{"formula": "cubic MgO", "sg": "Fm-3m", "case": "at the r²SCAN equilibrium geometry", "xc": "AFQMC, under hydrostatic pressure", "remark": "in a supercell of 8 atoms, carried to the infinite crystal by the RPA", "compression modulus [GPa]": 158, "measured": "bulk modulus 162 GPa (300 K)"}
{"formula": "tetragonal LiBa4Ga5Se12", "sg": "P-421c", "xc": "HSE06", "volume [Å³/atom]": 28.1, "measured": "volume 27.35 Å³/atom (93 K, diffraction)"}
{"formula": "beta-GaS", "sg": "P63/mmc", "case": "cell and ions relaxed in r2SCAN+rVV10", "xc": "diffusion Monte Carlo", "cohesive energy [eV atom⁻¹]": 3.78}
{"formula": "NaCl-type BaS", "case": "cell and ions relaxed in r2SCAN+rVV10", "xc": "PBE0", "calculated energy gap [eV]": 3.81, "measured": "band gap 3.8 eV (rock salt)"}
{"formula": "TmIn3", "sg": "Pm-3m", "xc": "r2SCAN", "lattice parameter along the a axis [angstrom]": 4.575, "measured": "a = 4.561 Å (diffraction)"}
{"formula": "Ga4SnS7", "sg": "Pc", "xc": "AM05", "lattice parameter along the a axis [angstrom]": 7.287, "unit cell dimension b [angstrom]": 6.423, "unit-cell parameter c [angstrom]": 12.518, "angle between the a and c axes [degrees]": 106.22, "measured": "a = 7.269, b = 6.361, c = 12.408 Å (293 K, X-ray diffraction, on the paper's own axes)"}
{"formula": "rock-salt PbSe", "sg": "Fm-3m", "xc": "BLYP", "optical dielectric constant": 17.9, "measured": "electronic permittivity 22.9"}
{"formula": "rock-salt SrS", "sg": "Fm-3m", "case": "cell and ions relaxed in r2SCAN+rVV10", "xc": "PBE0", "calculated energy gap [eV]": 4.14, "measured": "band gap 4.1 eV"}